At the DFT (PBEsol) level, a sheet of TlGaS2 (+1% biaxial strain in its plane) shows a lowest ω_opt(Γ) (< 0 if imaginary) of 47.22 cm-1. According to DFT-LDA, ordered Sr0.5Ca0.5O (R-3m, rhombohedral) (under uniaxial strain of +2.4% in the [0001] direction, other dimensions fixed) (remark: doubtful: the differences between the cells may be largely numerical noise or rounding) has a direction-averaged hole mass m_h (harmonic mean) of 0.818 m0. At the PBEsol+D3(BJ) level, Ag2AlGaS4 (I-4, tetragonal) shows a computed band gap of 1.47 eV. According to PET-OMat-S (machine-learned potential), YScPb (I4/mmm, tetragonal) has a bulk modulus K of 57 GPa. At the r²SCAN+rVV10 level, In2GaN2Sb (P3m1, trigonal) shows a DOS within ~0.2 eV of E_F of 0.186 states/eV per atom. According to DFT (PBE), Ruddlesden-Popper Ba2ZrO4 (I4/mmm, tetragonal) (+3% strain applied along the [110] axis) has a length of lattice vector a of 4.272 Å, a lattice parameter c of 13.47 Å, a theoretical density of 5.813 g cm⁻³, a mean distance to the closest neighbouring atom of 2.273 Å, a smallest first-neighbour distance of zirconium of 2.117 Å and a distance from Zr to its farthest first-shell neighbor of 2.136 Å. Experimentally, unstrained Ba2ZrO4 (I4/mmm) has a = 4.205, c = 13.587 Å (diffraction). According to HSE06@PBE, ordered MoSe0.75Te1.25 (Pm, monoclinic) has a computed smallest valence-to-conduction band gap at the same k-point of 1.302 eV. According to DFT (PBE), Y2TaNbO8 (C2) (+1.5% biaxial strain in the (010) plane) has a ΔE vs. the undeformed cell of 5.327 meV per atom and an average in-plane stress (σ_xx + σ_yy)/2 (tensile > 0) of 4.607 GPa.